Calculated properties

r²SCAN gives Rb₂YScSeS₃ in Pm, No. 6 an atomic volume of 26.7 Å³ per atom.

SevenNet-0 (machine-learned potential) gives In2Ga2AsSb3 in Pmm2 (-1% biaxial strain in the (100) plane) an atomic volume of 31.2 Å³ per atom.

B3LYP+SOC gives cubic pyrochlore calcium pyrotantalate (-1.5% uniaxial deformation along [111]) an atomic volume of 13.1 Å³ per atom. In experiments on unstrained Ca2Ta2O7 (Fd-3m), the volume is 12.67 Å³/atom (diffraction).

DFT-LDA gives Li₂Ba₂BiAs in P-6m2, No. 187 an atomic volume of 28.4 Å³ per atom.